Computed values

CsCl-type CsI | MS2 | cell volume per atom 49.1 A^3/atom [experiment: volume 47.62 Å³/atom (diffraction)]
Gd2O3 (P6/mmm) | DFT-PBEsol | cell volume per atom 19.1 A^3/atom [experiment: Gd2O3 (Ia-3): volume 15.70 Å³/atom (diffraction)]
Al3IrMn3Sn (P-6m2, #187), (0001) plane strained biaxially by -2.4% | DFT-PBE | cell volume per atom 13.8 A^3/atom
CuMgO2 (P4mm, #99) | rev-vdW-DF2 | cell volume per atom 10.1 A^3/atom